When MgTe in F-43m is calculated with evGW0, the theoretical energy band gap is 4.28 eV. In the lab, MgTe (F-43m) shows a band gap of 3.4 eV (zincblende, direct, low temperature).
We ran r2SCAN+rVV10 on Ni3CuBe2 in P4/mmm and found that its theoretical energy band gap is 0.00 eV.
We ran TASK on orthorhombic CdGa$_4$Sb$_4$Se in Imm2, orthorhombic and found that its theoretical energy band gap is 0.91 eV.
When tetragonal La$_2$Bi$_2$Ti$_3$O$_{12}$ (lanthanum bismuth titanium oxide) in I4/mmm, tetragonal is calculated with hybrid DFT (HSE06), the theoretical energy band gap is 3.54 eV.
When tetragonal TiGe$_2$O$_6$ in P4$_2$/mnm, tetragonal is calculated with hybrid DFT (HSE06), the theoretical energy band gap is 3.31 eV.
When P4Se5 in P21 is calculated with DD-RSH-CAM with spin-orbit coupling, the theoretical energy band gap is 2.62 eV.
When fluorite CdF$_2$ in Fm$\bar{3}$m, cubic is calculated with hybrid DFT (HSE06), the theoretical energy band gap is 5.12 eV. Experiment gives it a band gap of 8.0 eV (approximate value).
We ran hybrid DFT (HSE06) on YPS in Pnma and found that its theoretical energy band gap is 0.86 eV.
We ran hybrid DFT (HSE06) on AgZn2InS4 in I-4 and found that its theoretical energy band gap is 2.11 eV. Measurements on Ag0.5In0.5ZnS2 (alloy) find an optical gap of 1.95 eV (solid solution of ZnS and AgInS2).
We ran hybrid DFT (HSE06) on tetragonal Y$_5$CuS$_4$ (yttrium copper sulfide) in I4/m, tetragonal and found that its theoretical energy band gap is 0.00 eV.
We ran hybrid DFT (HSE06) on trigonal Cs$_2$PtC$_2$ (cesium platinum carbide) in P$\bar{3}$m1, trigonal and found that its theoretical energy band gap is 1.97 eV.
We ran DFT (r2SCAN) on triclinic Hf$_3$ZrN (hafnium zirconium nitride) in P$\bar{1}$, triclinic and found that its theoretical energy band gap is 0.00 eV.
When rhombohedral Mn$_5$Co$_2$ intermetallic in R$\bar{3}$m, rhombohedral is calculated with DFT (r2SCAN), the theoretical energy band gap is 0.00 eV.
We ran hybrid DFT (HSE06) on orthorhombic RbPO$_2$F$_2$ in Pnma, orthorhombic and found that its theoretical energy band gap is 7.31 eV.
We ran HSEsol on Cs2P3 in Fmmm and found that its theoretical energy band gap is 1.38 eV.
We ran hybrid DFT (HSE06) on Sr2Al2O5 in Pbca and found that its theoretical energy band gap is 5.91 eV.
We ran hybrid DFT (HSE06) on monoclinic Mg$_2$NbN$_3$ (magnesium niobium nitride) in P2$_1$/c, monoclinic and found that its theoretical energy band gap is 2.31 eV.
When rhombohedral BiCu$_3$Mg$_2$O$_6$ (bismuth copper magnesium oxide) in R$\bar{3}$c, rhombohedral is calculated with hybrid DFT (HSE06), the theoretical energy band gap is 1.09 eV.
We ran DFT (r2SCAN) on MnGa3 in P42/mnm and found that its theoretical energy band gap is 0.00 eV.
When orthorhombic LiRa$_3$Ti$_5$Ta$_3$O$_{21}$ in Cmc2$_1$, orthorhombic is calculated with hybrid DFT (HSE06), the theoretical energy band gap is 3.79 eV.
When wurtz-stannite Ag$_2$CdSiS$_4$ is calculated with DFT (r2SCAN), the theoretical energy band gap is 1.52 eV. Measurements on Ag2CdSiS4 (Pmn21) find a band gap of 2.56 eV (powder, diffuse reflectance).
When trigonal ordered ZnTe$_{0.2}$Se$_{0.8}$ in P3m1, trigonal is calculated with hybrid DFT (HSE06), the theoretical energy band gap is 1.46 eV.
We ran r2SCANh on triclinic La$_4$Bi$_2$O$_9$ (lanthanum bismuth oxide) in P1, triclinic and found that its theoretical energy band gap is 3.52 eV.
We ran DD-r2SCANH with spin-orbit coupling on hexagonal Sr$_3$AsP$_2$ in P$\bar{6}$2m, hexagonal and found that its theoretical energy band gap is 1.34 eV.